Computed values

compound, symmetry, case, theory, remark, result, experiment
Cd4S3Se, P-43m, +1% uniaxial strain along [110], HSE06@PBE, -, calculated smallest direct gap 1.657 eV, -
chalcopyrite AgGaS2, I-42d, +1% biaxial strain in the (001) plane, LDA, -, volume 21 Å³ per atom, unstrained AgGaS2 (I-42d): volume = 21.15 Å³/atom (diffraction)
GaB₅N₃P₃, Amm2, at 1.5 GPa, r²SCAN+rVV10, -, density of states within about 0.4 eV of the Fermi level 0.019 states/eV per atom, -
MgCo₆Si₄Ge₂, P3m1, +2% biaxial strain in the (0001) plane, PBEsol, -, volume 12 Å³ per atom, -
Zn₆STe₅, P4̄m2, -, PET-MAD-S 1.6 (machine-learned potential), -, shear modulus (Hill average) 25.60 GPa; Young's modulus (Hill average) 65.68 GPa; elastic constant C11 90.20 GPa; elastic constant C12 21.27 GPa; elastic constant C13 39.83 GPa; elastic constant C33 71.53 GPa, -
zinc blende ZnO, -, -, MACE-MPA-0 (machine-learned potential), without LO-TO splitting, highest zone-center phonon 355 cm⁻¹, "ZnO (P63mc): highest zone-centre phonon = 552 cm⁻¹ (the silent B1 mode, at 10 K, by inelastic neutron scattering, on a single crystal)"
Ga₈Se₇S, Cm, -, MACE-MPA-0+D3(BJ) (machine-learned potential), -, shear modulus (Hill average) 20.74 GPa; Young's modulus (Hill average) 52.28 GPa; Poisson's ratio (Hill average) 0.260, -
In₄GaSb₅, R3m, -0.5% uniaxial strain along [11-20], PBE, -, "energy relative to the unstrained cell 0.149 meV/atom; uniaxial stress, positive in tension -0.265 GPa", -
Co₂AgAu, P6̄m2, "+2.25% uniaxial strain along [1-100], other dimensions held", PBEsol, -, "density of states within about 0.2 eV of the Fermi level 1.234 states/eV per atom; spin polarisation near the Fermi level -74.83 %; largest spin moment on one atom 1.878 μB; energy relative to the unstrained cell 5.475 meV/atom; uniaxial stress, positive in tension 5.386 GPa", -
Cd4Zn2S5Te, P3m1, -, PET-MAD-S 1.6+D3(BJ) (machine-learned potential), -, bulk modulus 61 GPa, -
Si3Sn, P-4m2, -0.8% biaxial strain in the (001) plane, PBE, without LO-TO splitting, highest zone-center phonon 450 cm⁻¹, -
FePd, R-3m, spins alternating (10-11) planes, PBEsol, -, magnetic moment 0.0 μB per atom, "Fe0.5Pd0.5 (alloy, Fm-3m): saturation moment per atom = 1.586 μB"
diamond-cubic Ge, Fd3̄m, -, r2SCAN, -, volume 23 Å³ per atom, "volume = 22.64 Å³/atom (298 K, diffraction)"
Mn₂HfTiO₆, R3, +0.5% biaxial strain in the (0001) plane, LDA, -, strain normal to the (0001) plane -0.517 %, -
PdTe₂, -, two-dimensional crystal, WC, doubtful, hole mass (harmonic mean over directions) 1.155 m_e, -
Rb₂CaH₂Cl₂, P4/mmm, -, PBE+D3(BJ), -, lowest optical phonon at the zone centre (negative if imaginary) 41.43 cm⁻¹; mean electronic relative permittivity 2.526; long-wavelength refractive index (mean over directions) 1.589; birefringence (extraordinary less ordinary index) -0.075, -